* Pt2SSe [P-4m2]: HSE06 theoretical direct gap Eg,dir 1.481 eV
* SrTe [P63/mmc], uniaxial strain ∥ [11-20]: -1.2%: rMGGAC theoretical direct gap Eg,dir 2.821 eV; vs experiment: unstrained SrTe (Fm-3m): smallest direct gap = 3.6 eV (optical spectroscopy)
* Sr2ZnO3 [Immm], same cell size and shape as Ca2ZnO3: PBEsol theoretical direct gap Eg,dir 3.346 eV
* low-pressure Mg3BN3, +1.6% equibiaxial strain in (10-10): HSEsol theoretical direct gap Eg,dir 2.449 eV
* Li6AsO5I [F-43m]: DD-r2SCANH theoretical direct gap Eg,dir 7.150 eV
* Li7TaO6 [R3], -1.5% equibiaxial strain in (11-20): SCAN+rVV10 theoretical direct gap Eg,dir 5.186 eV
* In2Te5 [I4/m], -3% equibiaxial strain in (001): HSE12s theoretical direct gap Eg,dir 1.525 eV, total energy per atom referenced to zero strain 6.815 meV/atom, mean in-plane stress σ∥ (positive = tensile) -1.159 GPa
* HgCd4Se4Te [Imm2], on the lattice of HgZn4Se4Te: HSE06 theoretical direct gap Eg,dir 1.321 eV
* HfZrO4 [I-4m2]: LDA theoretical direct gap Eg,dir 4.197 eV
* Mg2ZnCdTe4 [Pm], under biaxial strain of +2.4% in the (001) plane, other dimensions fixed: B1WC theoretical direct gap Eg,dir 2.121 eV
* CdSnO3 [Cmcm], same cell size and shape as SrSnO3: HSE06 theoretical direct gap Eg,dir 1.839 eV; vs experiment: unstrained CdSnO3 (Pnma): optical gap = 3.0 eV (at an unstated temperature)
* YAlWO6 [P312]: r2SCAN theoretical direct gap Eg,dir 3.699 eV
* Ba2PdO4 [Cmmm]: LDA (remark: doubtful: the gap is so narrow that the bands may be crossed or inverted) theoretical direct gap Eg,dir 0.265 eV
* ScVO4 [P2/c]: PBEsol theoretical direct gap Eg,dir 2.064 eV; vs experiment: ScVO4 (I41/amd): optical gap = 3.49 eV (77 K, lowest band of the luminescence excitation spectrum)
* Cu2ZnSnSeTe3 [Cm]: HISS (remark: doubtful) theoretical direct gap Eg,dir 0.959 eV
* Sr2SeTe [P4/mmm]: r2SCAN theoretical direct gap Eg,dir 2.340 eV
* RbO3Cl [P21/m]: PBE0-1/3 theoretical direct gap Eg,dir 9.119 eV
* Li2O [P42/mnm]: PBEsol+D3(BJ) theoretical direct gap Eg,dir 3.491 eV
* As2Se3 [R-3m], under biaxial strain of +3.6% in the (0001) plane, other dimensions fixed: LAK theoretical direct gap Eg,dir 0.752 eV; vs experiment: unstrained As2Se3 (phase not stated): smallest direct gap = 2.2 eV (single crystal, optical absorption and photoconduction)
* In3GaAlN5 [R3m], -3% biaxial strain in the (10-10) plane: GW (G0W0@HSE06) theoretical direct gap Eg,dir 1.337 eV
* CaZn3O4 [R3m]: HSE06 theoretical direct gap Eg,dir 2.674 eV
* BN [Fmm2], -1% equibiaxial strain in (010): DD-PBE0 theoretical direct gap Eg,dir 6.704 eV; vs experiment: BN (hexagonal (layered), P63/mmc): smallest direct gap = 6.42 eV (film, 300 K, photocurrent excitation spectroscopy)
* MgHgZn2Se4 [R3m]: r2SCAN0+SOC theoretical direct gap Eg,dir 2.079 eV
* SnWSSe3 [P3m1]: HSE06 (remark: doubtful) theoretical direct gap Eg,dir 1.612 eV
* Ag3TaSSe3 [R3m], -1.5% equibiaxial strain in (0001): DD-RSH-CAM theoretical direct gap Eg,dir 3.685 eV
* Ni2In-type CaH2 [P63/mmc], initial space group Cmcm: HSE12 theoretical direct gap Eg,dir 3.821 eV
* tetragonal scheelite BiVO4 [I41/a], +1% biaxial strain in the (001) plane: HSE06 theoretical direct gap Eg,dir 3.389 eV
* Cs2SN2 [R-3m]: SCAN theoretical direct gap Eg,dir 1.453 eV
* ZnAl2SnP4 [I-42m]: HSE06 theoretical direct gap Eg,dir 2.320 eV, hole effective mass (harmonic mean over directions) 0.280 m_0
* Ba2Ag2SeTeF2 [P4mm]: DD-RSH-CAM theoretical direct gap Eg,dir 2.844 eV
* Ba4Zr3PbO12 [Im-3m], uniaxial strain ∥ [111]: -1.6%: HSE06 theoretical direct gap Eg,dir 4.120 eV, total energy per atom referenced to zero strain 2.665 meV/atom, uniaxial stress (+ tensile, − compressive) -3.593 GPa
* MgZnHg4Se4Te2 [Cm], P = 8 GPa: PBEsol theoretical direct gap Eg,dir 0.672 eV